Calculated properties

At the CHGNet 0.3.0 (machine-learned potential) level, Fe2BiO (space group I41/amd) shows a Voigt–Reuss–Hill shear modulus of 23.35 GPa, a modulus of elasticity (Hill average) of 65.74 GPa, an isotropic Poisson ratio (VRH) of 0.408, a polycrystalline longitudinal elastic wave velocity vl of 4.385 km/s, an isotropic aggregate VS of 1.729 km/s and an elastic-constant Debye temperature TD of 223.0 K.
At the GFN1-xTB (tight binding) level, TiPd7 (space group Fm-3m) (3 GPa) shows a Voigt–Reuss–Hill shear modulus of 42.27 GPa, a modulus of elasticity (Hill average) of 116.5 GPa, an elastic stiffness c11 of 191.9 GPa, an elastic stiffness c12 of 143.9 GPa, an elastic stiffness c44 of 61.67 GPa and an isotropic Poisson ratio (VRH) of 0.379.
According to PET-OMat-S (machine-learned potential), Mn2FePtNi8 (space group Cm) has a Voigt–Reuss–Hill shear modulus of 92.97 GPa, a modulus of elasticity (Hill average) of 238.3 GPa, an isotropic Poisson ratio (VRH) of 0.282, a polycrystalline longitudinal elastic wave velocity vl of 5.578 km/s, an isotropic aggregate VS of 3.075 km/s and an elastic-constant Debye temperature TD of 449.6 K.
At the PET-OMAD-S (machine-learned potential) level, HgZnSeTe (space group Cc) shows a Voigt–Reuss–Hill shear modulus of 17.97 GPa, a modulus of elasticity (Hill average) of 48.10 GPa, an isotropic Poisson ratio (VRH) of 0.338, a polycrystalline longitudinal elastic wave velocity vl of 3.241 km/s, an isotropic aggregate VS of 1.603 km/s and an elastic-constant Debye temperature TD of 176.3 K.
At the r²SCAN+D3(BJ) level, XeN2O4F2 (space group P-1) shows a Voigt–Reuss–Hill shear modulus of 7.02 GPa, a modulus of elasticity (Hill average) of 17.41 GPa and an isotropic Poisson ratio (VRH) of 0.240.
According to PET-OMAD-S (machine-learned potential), Ag2MgSnSTe3 (space group Cc) has a Voigt–Reuss–Hill shear modulus of 12.83 GPa, a modulus of elasticity (Hill average) of 34.54 GPa, an isotropic Poisson ratio (VRH) of 0.346, a polycrystalline longitudinal elastic wave velocity vl of 3.187 km/s, an isotropic aggregate VS of 1.546 km/s and an elastic-constant Debye temperature TD of 166.6 K.
At the SevenNet-l3i5 (machine-learned potential) level, In5GaN3Sb3 (space group Pmm2) shows a Voigt–Reuss–Hill shear modulus of 9.61 GPa, a modulus of elasticity (Hill average) of 27.22 GPa, an isotropic Poisson ratio (VRH) of 0.417, a polycrystalline longitudinal elastic wave velocity vl of 3.318 km/s, an isotropic aggregate VS of 1.252 km/s and an elastic-constant Debye temperature TD of 147.2 K.
At the MACE-MPA-0 (machine-learned potential) level, PdNiCuSn (space group Pmmm) shows a Voigt–Reuss–Hill shear modulus of 54.57 GPa, a modulus of elasticity (Hill average) of 144.3 GPa, an isotropic Poisson ratio (VRH) of 0.323, a polycrystalline longitudinal elastic wave velocity vl of 4.585 km/s, an isotropic aggregate VS of 2.346 km/s and an elastic-constant Debye temperature TD of 320.6 K.
According to GGA-PBEsol, TiTcPtAl (space group F-43m) has a Voigt–Reuss–Hill shear modulus of 118.8 GPa, a modulus of elasticity (Hill average) of 302.9 GPa, an elastic stiffness c11 of 389.2 GPa, an elastic stiffness c12 of 142.2 GPa, an elastic stiffness c44 of 115.7 GPa and an isotropic Poisson ratio (VRH) of 0.275.
According to PET-MAD-S 1.6 (machine-learned potential), K2CdZnF6 (space group Fm-3m) has a Voigt–Reuss–Hill shear modulus of 28.53 GPa, a modulus of elasticity (Hill average) of 75.80 GPa, an elastic stiffness c11 of 135.6 GPa, an elastic stiffness c12 of 42.69 GPa, an elastic stiffness c44 of 20.35 GPa and an isotropic Poisson ratio (VRH) of 0.329.
According to vdW-DF2, Mg3BN3 (space group P4/mmm) has a Voigt–Reuss–Hill shear modulus of 60.70 GPa, a modulus of elasticity (Hill average) of 154.2 GPa, an elastic stiffness c11 of 260.5 GPa, an elastic stiffness c12 of 11.43 GPa and an elastic stiffness c13 of 51.63 GPa.
According to SevenNet-l3i5 (machine-learned potential), HfNi3 (space group Pmmn) has a Voigt–Reuss–Hill shear modulus of 48.75 GPa, a modulus of elasticity (Hill average) of 134.7 GPa, an isotropic Poisson ratio (VRH) of 0.381, a polycrystalline longitudinal elastic wave velocity vl of 4.727 km/s, an isotropic aggregate VS of 2.072 km/s and an elastic-constant Debye temperature TD of 296.5 K.
According to SevenNet-l3i5 (machine-learned potential), Rh2CuAl3 (space group P4/mmm) has a Voigt–Reuss–Hill shear modulus of 26.28 GPa, a modulus of elasticity (Hill average) of 74.98 GPa, an elastic stiffness c11 of 178.5 GPa, an elastic stiffness c12 of 176.5 GPa, an elastic stiffness c13 of 156.7 GPa and an elastic stiffness c33 of 195.3 GPa.
At the HSE level, CdCrSi4O10 (space group P4/ncc) shows a Voigt–Reuss–Hill shear modulus of 38.16 GPa, a modulus of elasticity (Hill average) of 103.0 GPa, an elastic stiffness c11 of 221.4 GPa, an elastic stiffness c12 of 99.34 GPa, an elastic stiffness c13 of 69.72 GPa and an elastic stiffness c33 of 139.8 GPa.
According to r²SCAN, cubic Laves phase PuAl2 (remark: not the ground state; doubtful) has a Voigt–Reuss–Hill shear modulus of 56.38 GPa, a modulus of elasticity (Hill average) of 136.3 GPa, an elastic stiffness c11 of 164.8 GPa, an elastic stiffness c12 of 34.69 GPa, an elastic stiffness c44 of 51.23 GPa and an isotropic Poisson ratio (VRH) of 0.209.
At the PET-MAD-S 1.6 (machine-learned potential) level, SrPtCuGa2 (space group P4/nmm) shows a Voigt–Reuss–Hill shear modulus of 21.99 GPa, a modulus of elasticity (Hill average) of 60.65 GPa, an elastic stiffness c11 of 131.6 GPa, an elastic stiffness c12 of 44.66 GPa, an elastic stiffness c13 of 71.19 GPa and an elastic stiffness c33 of 115.5 GPa.
At the GFN1-xTB (tight binding) level, In3AlNP3 (space group P3m1) shows a Voigt–Reuss–Hill shear modulus of 23.71 GPa, a modulus of elasticity (Hill average) of 63.75 GPa, an elastic stiffness c11 of 106.7 GPa, an elastic stiffness c12 of 53.68 GPa, an elastic stiffness c13 of 43.61 GPa and an elastic stiffness c33 of 119.5 GPa.
At the MACE-MPA-0 (machine-learned potential) level, Cd2PtSn (space group Cmc21) shows a Voigt–Reuss–Hill shear modulus of 18.33 GPa, a modulus of elasticity (Hill average) of 50.59 GPa, an isotropic Poisson ratio (VRH) of 0.380, a polycrystalline longitudinal elastic wave velocity vl of 3.013 km/s, an isotropic aggregate VS of 1.326 km/s and an elastic-constant Debye temperature TD of 160.4 K.
According to SevenNet-0 (machine-learned potential), Mn5Co (space group Amm2) has a Voigt–Reuss–Hill shear modulus of 56.15 GPa, a modulus of elasticity (Hill average) of 155.5 GPa, an isotropic Poisson ratio (VRH) of 0.385, a polycrystalline longitudinal elastic wave velocity vl of 5.944 km/s, an isotropic aggregate VS of 2.572 km/s and an elastic-constant Debye temperature TD of 390.4 K.
According to PET-OMat-S (machine-learned potential), Nb5Pb (space group Cmmm) has a Voigt–Reuss–Hill shear modulus of 54.41 GPa, a modulus of elasticity (Hill average) of 145.8 GPa, an isotropic Poisson ratio (VRH) of 0.340, a polycrystalline longitudinal elastic wave velocity vl of 4.811 km/s, an isotropic aggregate VS of 2.369 km/s and an elastic-constant Debye temperature TD of 295.9 K.
According to MACE-MPA-0 (machine-learned potential), Re3Pd5 (space group Cmmm) has a Voigt–Reuss–Hill shear modulus of 106.2 GPa, a modulus of elasticity (Hill average) of 276.4 GPa, a highest zone-center phonon frequency of the computed cell of 203.8 cm⁻¹, an isotropic Poisson ratio (VRH) of 0.301, a polycrystalline longitudinal elastic wave velocity vl of 4.986 km/s and an isotropic aggregate VS of 2.659 km/s.
According to MACE-MPA-0 (machine-learned potential), Ag2MnSiSSe3 (space group Cm) has a Voigt–Reuss–Hill shear modulus of 13.42 GPa, a modulus of elasticity (Hill average) of 36.84 GPa, an isotropic Poisson ratio (VRH) of 0.372, a polycrystalline longitudinal elastic wave velocity vl of 3.710 km/s, an isotropic aggregate VS of 1.673 km/s and an elastic-constant Debye temperature TD of 193.2 K.
At the PET-MAD-S 1.6 (machine-learned potential) level, SrAu4In2 (space group I4/mmm) shows a Voigt–Reuss–Hill shear modulus of 14.30 GPa, a modulus of elasticity (Hill average) of 40.30 GPa, an elastic stiffness c11 of 120.7 GPa, an elastic stiffness c12 of 68.28 GPa, an elastic stiffness c13 of 44.43 GPa and an elastic stiffness c33 of 111.2 GPa.
At the vdW-DF2 level, ordered Si0.5Ge0.5O2 (space group I-4) shows a Voigt–Reuss–Hill shear modulus of 22.99 GPa, a modulus of elasticity (Hill average) of 55.09 GPa, an elastic stiffness c11 of 67.33 GPa, an elastic stiffness c12 of -9.53 GPa and an elastic stiffness c13 of 26.75 GPa.
At the EAM (force field) level, Ta3W3Ti2 (space group Immm) shows a Voigt–Reuss–Hill shear modulus of 78.99 GPa, a modulus of elasticity (Hill average) of 208.3 GPa, an isotropic Poisson ratio (VRH) of 0.318, a polycrystalline longitudinal elastic wave velocity vl of 4.523 km/s, an isotropic aggregate VS of 2.335 km/s and an elastic-constant Debye temperature TD of 302.4 K.
At the EAM (force field) level, Ta3Ni (space group Pm-3n) shows a Voigt–Reuss–Hill shear modulus of 39.03 GPa, a modulus of elasticity (Hill average) of 107.0 GPa, an elastic stiffness c11 of 274.8 GPa, an elastic stiffness c12 of 70.50 GPa, an elastic stiffness c44 of 17.77 GPa and an isotropic Poisson ratio (VRH) of 0.371.
At the MACE-MPA-0 (machine-learned potential) level, GaBSb2 (space group P-4m2) shows a Voigt–Reuss–Hill shear modulus of 25.40 GPa, a modulus of elasticity (Hill average) of 67.24 GPa, an elastic stiffness c11 of 93.46 GPa, an elastic stiffness c12 of 36.43 GPa, an elastic stiffness c13 of 56.47 GPa and an elastic stiffness c33 of 89.74 GPa.
At the EAM (force field) level, Ni (space group Fm-3m) shows a Voigt–Reuss–Hill shear modulus of 85.49 GPa, a modulus of elasticity (Hill average) of 221.3 GPa, an elastic stiffness c11 of 244.4 GPa, an elastic stiffness c12 of 147.2 GPa, an elastic stiffness c44 of 124.7 GPa and an isotropic Poisson ratio (VRH) of 0.295. As measured, Ni (Fm-3m) has a shear modulus of 76 GPa (electroformed), a Young's modulus of 205 GPa (fcc, 288 K), a C11 of 250 GPa (single crystal, 298 K, demagnetised), a C12 of 154.9 GPa (fcc, 298 K), a C44 of 125 GPa (cubic, single crystal, 298 K) and a Poisson's ratio of 0.31 (polycrystal, 295 K).
According to MACE-MPA-0 (machine-learned potential), Ni3Cu2Ga (space group Cmmm) has a Voigt–Reuss–Hill shear modulus of 67.61 GPa, a modulus of elasticity (Hill average) of 177.8 GPa, an isotropic Poisson ratio (VRH) of 0.314, a polycrystalline longitudinal elastic wave velocity vl of 5.315 km/s, an isotropic aggregate VS of 2.765 km/s and an elastic-constant Debye temperature TD of 406.1 K.
According to PET-OMat-S (machine-learned potential), LaRuVSi2 (space group I-4m2) has a Voigt–Reuss–Hill shear modulus of 14.40 GPa, a modulus of elasticity (Hill average) of 41.48 GPa, an elastic stiffness c11 of 172.9 GPa, an elastic stiffness c12 of 85.95 GPa, an elastic stiffness c13 of 88.50 GPa and an elastic stiffness c33 of 174.6 GPa.
According to rev-vdW-DF2, Ca2MnI6 (space group R-3) has a Voigt–Reuss–Hill shear modulus of 8.43 GPa, a modulus of elasticity (Hill average) of 21.32 GPa, an elastic stiffness c11 of 35.88 GPa, an elastic stiffness c12 of 10.11 GPa, an elastic stiffness c13 of 7.34 GPa and an elastic stiffness c33 of 20.26 GPa.
According to PET-OMat-S (machine-learned potential), ZrCr2AlC2 (space group P63/mmc) has a Voigt–Reuss–Hill shear modulus of 104.2 GPa, a modulus of elasticity (Hill average) of 251.9 GPa, an elastic stiffness c11 of 287.3 GPa, an elastic stiffness c12 of 94.52 GPa, an elastic stiffness c13 of 73.53 GPa and an elastic stiffness c33 of 243.5 GPa.